Calculated properties

Na3LuI6 in C2 by r2SCAN+rVV10 → mean atomic volume 37 Å³/atom
Nb7 O9 Sr1 in P4/mmm by r²SCAN → C11 496 GPa, C12 96.9 GPa, C13 102 GPa, C33 369 GPa, C44 92.1 GPa, C66 119 GPa
Eu2 H6 Ir1 in Fm-3m by r²SCAN → magnetization 1.56 T, spin polarisation at the Fermi level 14 %
Ag2 Ba1 Ge1 S2 Se2 in C2 by r2SCAN+rVV10 → C46 -4.2 GPa
Au3 Pt1 Ti8 in P4/mmm by r²SCAN → L* 81, a* coordinate in CIELAB color space -3, CIELAB b* 2, CIELAB chroma C* 4
CsCuPSe3 in P21/c by HSE → computed smallest valence-to-conduction band separation at the same k-point 2.48 eV, computed fundamental gap including spin–orbit effects 2.32 eV; vs lab value: band gap 2.44 eV (powder, 295 K, diffuse reflectance)
RbAgSn2Br6 in R3 by r2SCAN+rVV10 → me* in the ab plane 0.90 m_e, effective mass of electrons along the crystallographic c axis 0.78 m_e
Co3 Ti4 Zn1 in Pmmm by r²SCAN → average interband dielectric loss factor ε″ over the 800–2500 nm band 29
La1 Sc1 Zn1 in P4/nmm by r²SCAN → hyperbolic window width 0.00 eV, average interband dielectric loss factor ε″ over the 800–2500 nm band 36
Ge1 Ni6 Si1 in P4/mmm by r²SCAN → nearest-neighbour Ni–Ni distance 2.44 angstrom, Ni–Si nearest-neighbor distance 2.44 angstrom, Ni–Ge nearest-neighbor distance 2.47 angstrom
Co1 Cr1 Si1 V1 in F-43m by r²SCAN → formation energy -0.3 eV atom⁻¹
Al1 Ba2 Ge1 P1 in P2_1/m by r2SCAN+SOC → spin splitting of the valence band 0.00 meV, valence-band linear Rashba/Dresselhaus spin-splitting coefficient 0.00 eV Å, energy separation of the spin-split conduction bands 0.00 meV, spin-splitting strength α in the conduction band 0.00 eV Å
O4 Se1 Te1 in Cc by r2SCAN shifted to the HSE06 gap → zero-frequency electronic refractive index 2.06, high-frequency dielectric constant ε∞ 4.26, optical constant n at 589 nm 2.14, optical anisotropy Δn in the long-wavelength limit 0.274, birefringence at 589 nm 0.326, Abbe number (νd) 20
S1 Y2 in P-3m1 by r2SCAN+rVV10 → 4d-projected electron count per Y site in the occupied bands 2.1, centre of gravity of the occupied Y 4d states with respect to the Fermi energy -2.39 eV, 3p-projected electron count per S site in the occupied bands 4.6, centre of gravity of the occupied S 3p states with respect to the Fermi energy -5.46 eV
C1 Hf1 In1 Nb1 in P-3m1 by r²SCAN → computed fundamental gap including spin–orbit effects 0.00 eV
As3 C3 Ta4 Zr2 in C2/c by r²SCAN → Ta–C nearest-neighbor distance 2.23 angstrom, Zr–C nearest-neighbor distance 2.32 angstrom, Ta–As nearest-neighbor distance 2.68 angstrom
Au4 Ba1 In3 in P4/mmm by r²SCAN → N(EF) with SOC 0.37 per eV per atom
Br2 C1 Er1 Ho1 in P3m1 by r2SCAN+rVV10 shifted to the HSE06 gap → n⊥c (λ = 589 nm) 2.53, nc(589 nm) 2.62
K2Hg3Si2S8 in C2 by r2SCAN+rVV10 → K-site Vzz -0.47 ×10²¹ V/m², electric field gradient asymmetry η at the potassium nucleus 0.74, magnitude of the K quadrupole coupling constant 0.692 MHz, highest NQR transition frequency for K 0.376 MHz, Si-site Vzz 1.43 ×10²¹ V/m², electric field gradient asymmetry η at the silicon nucleus 0.99
Ca1 Pt10 Y1 in Pmmm by r²SCAN → unscreened plasma frequency 5.10 eV, RMS Fermi velocity 5.17 ×10⁵ m/s, ρ·λ 10.5 ×10⁻¹⁶ Ω m², plasma frequency along the direction where it is lowest 4.50 eV, largest principal plasma frequency 6.09 eV, figure of merit ρλ along the optimal transport axis 7.26 ×10⁻¹⁶ Ω m²
Co1 Ga1 Sc1 in P-62m by r²SCAN → DOS(EF) 0.58 per eV per atom
Au1 Pt1 Y2 in Pmc2_1 by r²SCAN → real part of the dielectric function at 633 nm -4.0, imaginary part of the dielectric function at 633 nm 12
Ca3Mg7Pt4 in C2/m by r²SCAN → absorption cross section per unit volume of a small sphere in water from 400 to 700 nm 27 μm²/μm³, absorption cross section per unit volume of a small sphere in water from 700 to 1350 nm 4.1 μm²/μm³
Cu3Al in P63/mmc by r²SCAN → reflectance at a wavelength of 450 nm 37 %, reflectance at a wavelength of 550 nm 64 %, reflectance at a wavelength of 633 nm 84 %, reflectance at a wavelength of 650 nm 86 %